Computed values

Calculations on Ca2Pt5AuAl4 in Cmmm (-0.75% uniaxial strain along [001]) with HSE12 yield a strain energy of 0.675 meV/atom and a uniaxial stress (+ tensile, − compressive) of -1.790 GPa.
With LDA, we obtain for tetragonal Sn4Pb2SiC in I-4, No. 82 a B_0 of 59 GPa.
Calculations on InGa2B2P5 in R3m with r²SCAN (remark: without LO-TO splitting) yield a highest Γ-point phonon frequency of 732 cm⁻¹.
With HSE12, we obtain for rhombohedral Hf2TiN2 in R-3m, No. 166 a near-Fermi-level density of states (DOS, window half-width ≈ 0.2 eV) of 0.230 states/eV per atom.
With r²SCAN, we obtain for Li2MgThTe4 in P2/m (remark: doubtful) a harmonic mean of the directional hole effective masses of 0.601 m₀.
With TPSSh, we obtain for SrCd2N2 in P-3m1 (remark: doubtful: the k-mesh, or the interpolation on it, may be too coarse) a calculated min. direct gap of 0.245 eV.
With HSE06, we obtain for tetragonal Ga3B4P7 in I-4m2, No. 119 (pressurized to 6 GPa) a frequency of the lowest Γ-point optical mode (negative values denote imaginary frequencies) of 85.67 cm⁻¹.
With PBEsol, we obtain for Co2Zn2Ge in P-3m1 (-0.8% uniaxial strain along [11-20]) a frequency of the lowest Γ-point optical mode (negative values denote imaginary frequencies) of 119.2 cm⁻¹.
Calculations on triclinic AlPS2TeSe in P1, No. 1 (SL with (m, n) = (1, 1)) with PBEsol yield a static dielectric constant κ of 10.7.
Calculations on cubic NbCoPb in F-43m, No. 216 with TASK yield a harmonic mean of the directional hole effective masses of 1.225 m₀.
With r2SCAN+rVV10, we obtain for Co2PdAl3 in P4/mmm (remark: doubtful: it includes the strain energy of another functional's geometry) an E_form of -0.65 eV per atom.
Calculations on rhombohedral ordered Ge0.9Si0.1 in R3m, No. 160 with r²SCAN yield a frequency of the lowest Γ-point optical mode (negative values denote imaginary frequencies) of 49.49 cm⁻¹.
With HSE06, we obtain for rhombohedral RbTlBa2Cl6 in R3, No. 146 a calculated electronic band gap of 5.71 eV.
In experiments on Ni3Sn (Pm-3m), the volume is 13.03 Å³/atom (diffraction). Calculations on L12 Ni3Sn in Pm-3m, No. 221 with PBEsol yield an atomic volume of 12.4 Å^3/atom.
With rMS-RPBEl, we obtain for tetragonal AgBS2 in I-42d, No. 122 a harmonic mean of the directional hole effective masses of 0.820 m₀.
With r²SCAN, we obtain for Ti2Cr in Cmcm a near-Fermi-level density of states (DOS, window half-width ≈ 0.2 eV) of 1.304 states/eV per atom.